Compound  Symmetry  Case  Method  Remark  Result  expt.
rock-salt SrO  -  (110) biaxial strain, ε = -2.4%  DFT-LDA  -  calculated direct gap E_g,dir 3.128 eV  SrO (Fm-3m): smallest direct gap 5.79 eV (at X, at an unstated temperature, by optical measurements, on a single crystal)
Ga2Te3  Imm2  -  HSE  -  calculated direct gap E_g,dir 1.157 eV  -
B4N2AsP  No. 6  at a pressure of 4.5 GPa  HSE12s  doubtful  calculated direct gap E_g,dir 0.968 eV  -
ordered Rb0.8Li0.2I  No. 166  -  HSE  -  calculated direct gap E_g,dir 4.645 eV  -
BeInAlTeSe3  P1  -  PBE0  -  calculated direct gap E_g,dir 2.763 eV  -
Ba5SSe4  Immm  +0.8% uniaxial strain along [010]  HSE  -  calculated direct gap E_g,dir 2.968 eV  -
ordered TiPdGe0.5Si0.5  No. 160  -  HSE  -  calculated direct gap E_g,dir 1.661 eV  -
zinc-blende CdS  F-43m  +3% shear strain between [110] and [001]  r²SCAN  -  calculated direct gap E_g,dir 1.468 eV  unstrained CdS (F-43m): band gap 2.5 eV
HfO2  Pca21  at 10 GPa  HSE  -  calculated direct gap E_g,dir 6.366 eV  HfO2 (monoclinic, P21/c) at ambient pressure: smallest direct gap 5.61 eV (powder, 300 K, diffuse reflectance)
YAl3O6  R3  +0.75% uniaxial strain along [0001]  HISS  -  calculated direct gap E_g,dir 8.188 eV; energy relative to the unstrained structure 0.479 meV/atom; applied uniaxial stress (σ > 0 for tension) 2.248 GPa  -
ordered In0.5Al0.5P0.75As0.25  No. 160  -  HSE  -  calculated direct gap E_g,dir 1.775 eV  -
MgAg2SnS4  No. 111  -  r2SCAN+D3(BJ)  -  calculated direct gap E_g,dir 0.930 eV  -
PNO  No. 81  -  HSE  -  calculated direct gap E_g,dir 6.142 eV  -
Al2CO  I-42d  -  ωB97X  -  calculated direct gap E_g,dir 8.192 eV  -
Rb2TeS2  No. 36  biaxially strained by +3% in the (001) plane, cell otherwise fixed  DFT-LDA  -  calculated direct gap E_g,dir 0.980 eV  -
ScAlCO  R-3m  -  DFT-LDA  -  calculated direct gap E_g,dir 1.133 eV  -
Sn2CdS2Se  No. 156  -  HSE  -  calculated direct gap E_g,dir 0.566 eV; orientationally averaged effective hole mass (harmonic average) 0.371 mₑ  -
ordered Mg0.25Cd0.25Zn0.5O  No. 119  biaxially strained by +3% in the (001) plane, cell otherwise fixed  M06-2X  -  calculated direct gap E_g,dir 6.771 eV  -
HfPtSi  F-43m  -  TASK  -  calculated direct gap E_g,dir 2.855 eV  -
GaS  No. 58  -  HSE  -  calculated direct gap E_g,dir 2.939 eV  GaS (P63/mmc): smallest direct gap 2.79 eV (powder, diffuse reflectance)
AgZnAsO4  No. 82  biaxially strained by +1.5% in the (001) plane, cell otherwise fixed  HISS  -  calculated direct gap E_g,dir 4.404 eV  -
ordered AlP0.5As0.25Sb0.25  No. 38  (001) biaxial strain, ε = +1.5%  r2SCAN+D3(BJ)  -  calculated direct gap E_g,dir 1.015 eV  -
CaCdAg4S4  No. 12  -  DD-RSH-CAM  -  calculated direct gap E_g,dir 1.147 eV  -
ordered AlAs0.5Sb0.5  No. 122  (001) biaxial strain, ε = -1.2%  mTASK  -  calculated direct gap E_g,dir 2.497 eV  -
In5Al2P4As3  No. 160  biaxially strained by +2.4% in the (0001) plane, cell otherwise fixed  mTASK  -  calculated direct gap E_g,dir 1.486 eV  -
ordered Mg0.5Zn0.5Te  No. 122  -  WC  -  calculated direct gap E_g,dir 1.639 eV  -
BeZnCd4Se6  Cm  -  r2SCAN+SOC  -  calculated direct gap E_g,dir 1.460 eV  -
stannite Cu2HgSnTe4  -  shear strain of +2.25% between the [110] and [001] directions  HSEsol  -  calculated direct gap E_g,dir 0.265 eV  -
GaAsSiSe  No. 156  -  DFT-LDA  -  calculated direct gap E_g,dir 0.666 eV  -
AlPbO3  No. 162  +1% uniaxial deformation along [11-20], cell otherwise fixed  HSE12  -  calculated direct gap E_g,dir 1.727 eV  -
ordered TiPtS1.5Se2.5  No. 6  under uniaxial strain of +1.5% in the [001] direction  r2SCAN+D3(BJ)  doubtful: the gap is so narrow that the bands may be crossed or inverted  calculated direct gap E_g,dir 0.127 eV  -
MgB2GeN4  No. 121  +2.4% uniaxial deformation along [100], cell otherwise fixed  TASK  -  calculated direct gap E_g,dir 4.254 eV  -